compound & symmetry & system & observed & method & result \\
\hline
FeTi2S4 & C2/m & +3% (001) biaxial strain & FeTi2S4 (C2/m): a = 12.943, b = 3.437, c = 5.953 Å (powder, on the paper's own axes); unstrained FeTi2S4 (heideite, C2/m): density = 3.95 g/cm³ & PBEsol & lattice constant a 12.60 Å; lattice constant b 3.419 Å; lattice constant c 5.622 Å; density 4.344 g/cm³; mean distance to the nearest neighbour 2.312 Å; shortest distance from S to its first shell of neighbours 2.236 Å \\
Cr9Cu3O16 & C2 & - & - & PBE+U & lattice constant a 8.586 Å; lattice constant b 8.273 Å; lattice constant c 8.572 Å; β of the conventional cell 90.70 ° \\
Pt2GeSi & Pmn21 & at 20 GPa & - & PBEsol & lattice constant a 3.533 Å; lattice constant b 5.532 Å; lattice constant c 5.832 Å; density 14.30 g/cm³; mean distance to the nearest neighbour 2.426 Å; shortest distance from Si to its first shell of neighbours 2.394 Å \\
WMoO6 & P4/mmm & at 10 GPa & - & PBE & lattice constant a 3.768 Å; lattice constant c 7.535 Å; density 5.832 g/cm³; mean distance to the nearest neighbour 1.882 Å; shortest distance from Mo to its first shell of neighbours 1.879 Å; longest distance from Mo to its first shell of neighbours 1.884 Å \\
CdZnSSe & Pmm2 & under uniaxial strain of -1.6% in the [001] direction & - & PBE & lattice constant a 4.100 Å; lattice constant b 4.151 Å; lattice constant c 5.791 Å; density 4.866 g/cm³; mean distance to the nearest neighbour 2.461 Å; shortest distance from Se to its first shell of neighbours 2.484 Å \\
CsKNO8I & I-4m2 & under uniaxial strain of +1.2% in the [110] direction & - & PBE & lattice constant a 5.852 Å; lattice constant c 13.74 Å; density 3.112 g/cm³; mean distance to the nearest neighbour 1.818 Å; shortest distance from Cs to its first shell of neighbours 3.219 Å; longest distance from Cs to its first shell of neighbours 3.443 Å \\
Mn2BiSb3O8 & Ama2 & - & - & PBE+U & lattice constant a 6.203 Å; lattice constant b 12.51 Å; lattice constant c 12.58 Å \\
α-WP2 & - & - & a = 8.49, b = 3.162, c = 7.456 Å (alpha, monoclinic OsGe2-type, single crystal, single-crystal X-ray diffraction, on the paper's own axes), density = 9.3 g/cm³ (α) & r2SCAN & lattice constant a 8.483 Å; lattice constant b 3.190 Å; lattice constant c 7.476 Å; density 9.253 g/cm³; mean distance to the nearest neighbour 2.386 Å; β of the conventional cell 119.3 ° \\
wurtzite AlSb & P63mc & - & AlSb (cubic, F-43m): density = 4.26 g/cm³ (298 K) & PBEsol & lattice constant a 4.350 Å; lattice constant c 7.158 Å; density 4.212 g/cm³; mean distance to the nearest neighbour 2.668 Å; shortest distance from Sb to its first shell of neighbours 2.668 Å; longest distance from Sb to its first shell of neighbours 2.678 Å \\
CrF3 & R-3c & +3.6% (0001) biaxial strain & unstrained CrF3 (R-3c): density = 3.8 g/cm³ (288 to 298 K); unstrained CrF3 (VF3 type, R-3c): a = 4.989, c = 13.219 Å & PBEsol & lattice constant a 5.112 Å; lattice constant c 12.91 Å; density 3.717 g/cm³; mean distance to the nearest neighbour 1.909 Å; shortest distance from F to its first shell of neighbours 1.909 Å; longest distance from F to its first shell of neighbours 1.909 Å \\
TaZrN2 & P3m1 & - & - & PBE & lattice constant a 3.322 Å; lattice constant c 5.968 Å; density 8.741 g/cm³; mean distance to the nearest neighbour 2.041 Å; shortest distance from Ta to its first shell of neighbours 1.981 Å; longest distance from Ta to its first shell of neighbours 2.093 Å \\
PdTa2S3Se3 & - & sheet & - & PBE & lattice constant a 3.333 Å; lattice constant b 18.69 Å; mean distance to the nearest neighbour 2.461 Å; height between the outermost atoms 3.774 Å; shortest distance from Se to its first shell of neighbours 2.472 Å; longest distance from Se to its first shell of neighbours 3.333 Å \\
Cd3ZnSe4 & P21 & +0.5% uniaxial strain along [001] & - & r2SCAN & lattice constant a 7.359 Å; lattice constant b 6.924 Å; lattice constant c 8.561 Å; density 5.470 g/cm³; mean distance to the nearest neighbour 2.555 Å; shortest distance from Se to its first shell of neighbours 2.457 Å \\
IrWO5 & Amm2 & under uniaxial strain of +2% in the [010] direction & - & r2SCAN & lattice constant a 3.757 Å; lattice constant b 3.999 Å; lattice constant c 12.28 Å; density 8.212 g/cm³; mean distance to the nearest neighbour 1.893 Å; shortest distance from O to its first shell of neighbours 1.780 Å \\
calcite-type AlBO3 & - & +3% (0001) biaxial strain & unstrained AlBO3 (R-3c): a = 4.464, c = 13.745 Å (diffraction) & PBEsol & lattice constant a 4.612 Å; lattice constant c 13.51 Å; density 3.436 g/cm³; mean distance to the nearest neighbour 1.512 Å; shortest distance from Al to its first shell of neighbours 1.965 Å; longest distance from Al to its first shell of neighbours 1.965 Å \\
CoNi2Si6 & P-3m1 & - & - & PBE & lattice constant a 3.820 Å; lattice constant c 9.333 Å; density 4.854 g/cm³; mean distance to the nearest neighbour 2.314 Å; shortest distance from Si to its first shell of neighbours 2.286 Å; longest distance from Si to its first shell of neighbours 2.699 Å \\